At the PET-OMat-S+D3(BJ) (machine-learned potential) level, NaInSe2 (I-42d) shows an average volume per atom of 29.4 Å^3/atom. Measurements on NaInSe2 (R-3m) find a volume of 23.79 Å³/atom (diffraction).
According to PET-OMat-S (machine-learned potential), RuCr2NbN2 (P4mm) has an average volume per atom of 11.0 Å^3/atom.
At the GGA-PBEsol level, Zn2NiPt (Pmmm) shows an average volume per atom of 12.8 Å^3/atom.
At the r²SCAN level, MoWP2SbAs (Cm) (SL with (m, n) = (1, 1)) shows an average volume per atom of 17.1 Å^3/atom.
According to PET-OMAD-S+D3(BJ) (machine-learned potential), MoSSe (P-6m2) has an average volume per atom of 17.4 Å^3/atom.
According to GGA-PBEsol, Au4Na2KCs (Pmmm) (SL with (m, n) = (3, 3)) has an average volume per atom of 25.8 Å^3/atom.
According to GGA-PBEsol, NbTaLi2O6 (R3) (SL with (m, n) = (1, 1)) has an average volume per atom of 10.5 Å^3/atom.
According to GGA-PBEsol, CuAu-ordered AlGaN2 (P-4m2) (1 + 1 superlattice) has an average volume per atom of 10.9 Å^3/atom.
At the GGA-PBEsol level, InB2P2As (I-4m2) shows an average volume per atom of 16.1 Å^3/atom.
At the PBE+D3(BJ) level, WMoS3Se (P3m1) (SL with (m, n) = (1, 1)) shows an average volume per atom of 17.9 Å^3/atom.
At the GGA-PBE level, Ga2In2P2SbAs (P3m1) (SL with (m, n) = (1, 1)) shows an average volume per atom of 26.9 Å^3/atom.
According to GGA-PBE, Na2Sb2S3Te (Cm) has an average volume per atom of 26.2 Å^3/atom.